First-principles data

| formula | symmetry | system | functional | remark | magnetization M [Bohr magnetons per atom] | lab value |
|---|---|---|---|---|---|---|
| Fe4Ir2GaSi | #115 | - | r²SCAN | - | 1.4 | - |
| MnRu3Ga4 | #123 | same cell size and shape as MnFe3Ga4 | PBEsol | - | 0.3 | - |
| MnPt4Pd3 | #139 | - | LDA | - | 0.6 | - |
| Fe2CoNi | #123 | - | r²SCAN | - | 2.1 | - |
| V2CrFe | #225 | same cell size and shape as V2MoFe | BLYP | - | 0.0 | - |
| CrHfCN | #43 | - | HSE12s | - | 0.7 | - |
| CsCoBr3 | P63/mmc | - | HSE06 | - | 0.6 | - |
| MoFe4Au | #216 | +2% biaxial strain parallel to (001) | TM | doubtful | 1.1 | - |
| Rh5Fe | #123 | - | AM05 | not the ground state | 0.4 | - |
| V2IrNi2Si4 | #156 | -2% uniaxial deformation along [0001] | vdW-DF-C09 | - | 0.2 | - |
| FeCo2Ga | Fm-3m | at 3 GPa | PBEsol | - | 1.2 | FeCo2Ga (Fm-3m) at ambient pressure: saturation moment per atom = 1.292 μB |
| Fe2Co3Pt2Ni | #38 | - | MS-B86bl | - | 1.6 | - |
| FePt4Zn | #123 | - | PBEsol+SOC | - | 0.6 | - |
| BaCaRuInO6 | #216 | - | PBEsol | not the ground state | 0.3 | - |
| Ce2Ir3PdSi4 | #115 | external pressure of 5 GPa | PBEsol | - | 0.1 | - |
| MnFe8Ni3 | Pmmm | - | PBEsol+SOC | - | 2.1 | - |